1. GaAl3O6 (Cm), neutral Al vacancy (site 3 of 3), 30-atom cell: PBEsol+D3 total spin moment per cell 3 μB, highest spin magnetic moment among all atomic sites 0.590 μB
2. ScCoTe (F-43m), (110) surface, 4.2 Å film: GGA-PBEsol E_surf 1.34 J m⁻²
3. Pb3Ge2Si (No. 156), (11-20) face, 6.8 Å thick layer: PET-OMAD-S (machine-learned potential) E_surf 0.51 J m⁻²
4. Ru2GeSi (P21), (001) surface, 9.5 Å film: HSE03 (remark: doubtful: the step to a band edge, which was taken from another method's bands, may not hold here) calculated E_g^dir 0.389 eV; vs measured: bulk RuSi0.5Ge0.5 (alloy, P213): band gap 0.2 eV (electrical transport)
5. MoReS4 (Pmma), neutral Mo-on-Re antisite, 24-atom cell: LDA N(E) within ~0.4 eV of E_F 0.363 states/eV per atom
6. CaCo2P2 (No. 139), (100) face, 5.8 Å thick layer: revPBE N(E) within ~0.2 eV of E_F 0.519 states/eV per atom, highest spin magnetic moment among all atomic sites 0.002 μB
7. L12 ThRh3, neutral Th self-interstitial, 32-atom supercell: r²SCAN N(E) within ~0.4 eV of E_F 0.911 states/eV per atom
8. GeTiO3 (No. 148): rev-vdW-DF2 volume per atom 14.1 Å³ per atom
9. Cd2SSe (No. 156): MS2 calculated widest gap in the density of states around E_F 1.026 eV, calculated energy gap between occupied and unoccupied states 1.026 eV
10. HfSn3S7Se (No. 6), Al at the Sn position (site 3 of 3), 1/6 substitution: PBE+D3(BJ) calculated energy gap between occupied and unoccupied states 0.000 eV
11. zircon-type YAsO4, (110) face, 10.0 Å thick layer: LDA electron affinity 4.38 eV
12. WSSe (P-3m1), sheet, 1 layer: HSE06@PBE (remark: doubtful) VBM depth below vacuum 5.27 eV